formula, space group, system, measured, method, atomic volume [A^3/atom]
Ag₂PdBa, R-3m, -, -, DFT-PBEsol, 25.0
Sn4SSeTe2, R3m, +1.2% biaxial strain in the (11-20) plane, -, PET-OMat-S (machine-learned potential), 30.2
rhombohedral Sb, R-3m, -0.5% biaxial strain in the (11-20) plane, "unstrained Sb (R-3m): volume = 29.96 Å³/atom (4 K, diffraction)", DFT-HSE06, 30.9
Ag₂Au₄YLa₅, I4mm, -, -, DFT-r2SCAN, 26.5
LaSeO3Cl, P21/m, -, -, MACE-MPA-0+D3(BJ) (machine-learned potential), 23.2
Ba3Sc4O9, R-3, -, -, DFT-PBEsol, 14.1
CdO, P63/mmc, -, CdO (Fm-3m): volume = 12.94 Å³/atom (diffraction), DFT-r2SCAN, 15.5
Th3P4-type trihafnium tetranitride, -, -, volume = 10.75 Å³/atom (diffraction), DFT-PBEsol, 10.5
ordered In₀.₅Ga₀.₅N, P3m1, at 6 gigapascals, -, DFT-HSE06, 13.0
MgO (magnesium monoxide), P4₂/mnm, -, "MgO (Fm-3m): volume = 9.35 Å³/atom (300 K, diffraction)", DFT (LDA), 12.0
ZnAg₂Au, I-4m2, -, -, DFT-r2SCAN, 16.5
InGa2Al3As4Sb2, Cm, -3% uniaxial strain along [100], -, DFT-r2SCAN, 25.4